Computed values

formula; theory; result; experiment
wurtz-stannite GaCd₂AgS₄; PET-OMAD-S (machine-learned potential); mean atomic volume 22.8 Å3/atom; volume 23.30 Å³/atom (293 K, diffraction)
FeB-type titanium monosilicide; PBEsol; "cell parameter a 6.459 Å; cell length b 3.624 Å; lattice parameter c 4.967 Å; density 4.339 g/cm3; ⟨dNN⟩ 2.469 Å"; a = 6.55, b = 3.64, c = 4.99 Å (published cell of synthetic TiSi, on the paper's own axes), density 4.34 g/cm³ (orthorhombic, printed as specific gravity)